Simulation summary

According to MACE-MPA-0+D3(BJ) (machine-learned potential), BaLaGaO₄ [I4mm, No. 107] has a formation energy of -2.89 eV per atom. According to rSCAN, CdTe [Fm-3m, No. 225] (on the lattice of MnTe) has a theoretical bandgap of 0.00 eV. Experiment gives unstrained CdTe (F-43m) a band gap of 1.45 eV (bulk). According to DFT (PBEsol), hcp Hf (remark: without LO-TO splitting) has a highest Γ-point phonon frequency of 103 1/cm. At the PBE+D3(BJ) level, HfMo3S8 [P-6m2] (on the lattice of TiMo3S8) shows a DOS near E_F (about ±0.4 eV) of 0.113 states/eV per atom. According to DFT (PBEsol), CdS [P6₃mc, No. 186] (on the lattice of CdSe) has a shear modulus (VRH average) of 19.84 GPa, a VRH-averaged elastic modulus E of 49.41 GPa, a single-crystal elastic constant C11 of 60.73 GPa, a single-crystal elastic constant C12 of 21.26 GPa and a single-crystal elastic constant C13 of 15.28 GPa. As measured, unstrained CdS (B4 (α-ZnS type), P63mc) has a C13 of 45.67 GPa (300 K). As measured, unstrained CdS (P63mc) has a C11 of 90.7 GPa. As measured, unstrained CdS (hexagonal, P63mc) has a shear modulus of 15 GPa (293 K, polycrystal average from single-crystal data) and a Young's modulus of 42 GPa (polycrystal, 293 K). As measured, unstrained CdS (wurtzite, P63mc) has a C12 of 52.08 GPa (single crystal, 300 K, adiabatic). At the r2SCAN+D3(BJ)-ATM level, Ba₃Ti₂SnO₉ [Cmmm, No. 65] (-2.4% uniaxial strain along [100]) shows a volume per atom of 12.9 Å3/atom. At the DFT (r2SCAN) level, Y₂PtZn [P4/mmm, No. 123] (-0.5% biaxial strain in the (001) plane) shows a DOS near E_F (about ±0.2 eV) of 0.525 states/eV per atom, an avg. Fermi velocity v_F of 5.052 10⁵ m/s, an energy difference ΔE with respect to the unstrained lattice of 0.665 meV per atom and an average in-plane stress (σ_xx + σ_yy)/2 (tensile > 0) of -0.747 GPa. At the PET-OMat-S (machine-learned potential) level, Al₃AsP₂ [P3m1, No. 156] shows a bulk modulus K of 77 GPa.